Within PET-OMAD-S (machine-learned potential), RbCsBrI (P4/mmm) (-3% [100] uniaxial strain, lateral dimensions fixed) is found to have a lowest optical phonon at the zone centre (negative if imaginary) of 22.40 cm⁻¹.
W3ReS8 (tungsten rhenium sulfide) (P-6m2) (+1.5% (0001) biaxial strain) was studied in DFT (r2SCAN), where its calculated band gap equals 0.0 eV.
Within DFT (PBEsol), ScMn2Al4 intermetallic (I4/mmm) (remark: without LO-TO splitting) is found to have a top optical phonon of 405 cm⁻¹.
BaCu2P2 (barium copper phosphide) (P4/nmm) was studied in DFT (PBEsol), where its calculated band gap equals 0.0 eV.
CsRbPtC2 (cesium rubidium platinum carbide) (P3m1) was studied in DFT (r2SCAN), where its mean electron mass equals 0.35 electron masses.
MoW3Te8 (molybdenum tungsten telluride) (Pm) was studied in r2SCAN+D3(BJ), where its lattice constant a equals 6.281 Å, its lattice constant b equals 3.496 Å, its lattice constant c equals 14.23 Å, its density equals 8.866 g/cm³ and its mean distance to the nearest neighbour equals 2.739 Å.
CoNi4Ag3 (P4mm) (+3% biaxial strain in the (100) plane) was studied in DFT (r2SCAN), where its net moment equals 0.5 μB per atom.
Within r2SCAN+D3(BJ), monoclinic benzene (C6H6) (0.5 GPa) is found to have a volume of 9 Å³ per atom. Experimentally, C6H6 (P21/c) at ambient pressure has a volume of 8.51 Å³/atom (296 K, diffraction).
Pd3Cu3Au2 intermetallic (Cmmm) (+1% (001) biaxial strain) was studied in DFT (PBEsol), where its density of states within about 0.2 eV of the Fermi level equals 0.462 states/eV per atom, its energy relative to the unstrained cell equals 1.383 meV/atom and its mean in-plane stress, positive in tension equals 1.418 GPa.
Sc5SeO4 (R-3m) was studied in hybrid DFT (HSE06), where its volume equals 13 Å³ per atom.
chalcopyrite magnesium silicon phosphide (uniaxial strain ε = +1% along [100]) was studied in PBEsol+D3(BJ), where its onset of strong absorption (10 per μm) equals 2.659 eV, its reflectance at 589 nm equals 32.57 %, its refractive index at 589 nm equals 3.658, its extinction coefficient at 589 nm equals 0.042, its refractive index at 193 nm equals 1.485 and its extinction coefficient at 193 nm equals 2.606.
Co5Pt4 (I4/mmm) was studied in DFT-LDA, where its net moment equals 1.2 μB per atom.
HfCdTlKS4 (I222) was studied in TASK, where its mean electron mass equals 0.87 electron masses.
LaAg2Pb2 intermetallic (I4/mmm) was studied in SG4, where its volume equals 26 Å³ per atom.
digallium triselenide (P61) (-0.5% (10-10) biaxial strain) was studied in DFT (PBEsol), where its mean electron mass equals 0.12 electron masses.
CsWSO6 (P312) was studied in WC, where its calculated band gap equals 0.0 eV.
Within GW (G₀W₀@r2SCAN), Na2H4InO4Cl (P4/nmm) is found to have a calculated smallest direct gap of 6.320 eV.
Within mTASK, K3Nb2S11 (C2/c) (remark: doubtful) is found to have a hole mass (harmonic mean over directions) of 8.700 m_e.
Within SevenNet-0 (machine-learned potential), MnCu2GeS4 (I-42m) (+2% (001) biaxial strain) is found to have a volume of 19 Å³ per atom.
Within DFT-LDA, Ba2PtHgN (barium platinum mercury nitride) (P4/mmm) is found to have an elastic constant C33 of 262.9 GPa, an elastic constant C44 of 24.00 GPa, a Poisson's ratio (Hill average) of 0.321, a longitudinal speed of sound in a polycrystal of 3.378 km/s, a transverse speed of sound in a polycrystal of 1.734 km/s and an elastic Debye temperature of 198.7 K.
CsSnBr3 (P4/mbm) was studied in DFT (PBEsol), where its median energy of the optical transitions equals 3.628 eV.
Within rVV10, C8H4As2 (P21/c) is found to have an energy of formation of 0.3 eV per atom.
Within MACE-MPA-0 (machine-learned potential), KNa5As2 (Immm) is found to have an energy of formation of -0.4 eV per atom.
rubidium bromide (R3m) was studied in r2SCAN+D3(BJ)-ATM, where its mean electron mass equals 0.39 electron masses.
Within AM05, GaAl2C (gallium aluminum carbide) (P63/mmc) is found to have a density of states within about 0.2 eV of the Fermi level of 0.227 states/eV per atom.
high-temperature barium metasilicate was studied in PET-OMAD-S (machine-learned potential), where its volume equals 16 Å³ per atom.
Within hybrid DFT (HSE06), CoIr3 intermetallic (I4/mmm) is found to have a density of states within about 0.2 eV of the Fermi level of 0.533 states/eV per atom, a spin polarisation near the Fermi level of -16.74 % and a largest spin moment on one atom of 2.266 μB.
tetragonal IrV was studied in r2SCAN+SOC, where its density of states within about 0.2 eV of the Fermi level equals 1.071 states/eV per atom.
Within hybrid DFT (HSE06), Zr2PtSi2 (zirconium platinum silicide) (Immm) is found to have a density of states within about 0.2 eV of the Fermi level of 0.401 states/eV per atom.
Within HISS, Mn2B3 (manganese boride) (P63/mmc) is found to have a lowest optical phonon at the zone centre (negative if imaginary) of 171.8 cm⁻¹.
NbVO5 (niobium vanadium oxide) (Cc) was studied in r2SCANh, where its calculated smallest direct gap equals 3.251 eV.
Within DFT (r2SCAN), eta-AuSn4 (Ccce) (+2.25% shear strain between [100] and [010]) (remark: doubtful) is found to have an energy relative to the unstrained cell of 0.497 meV/atom.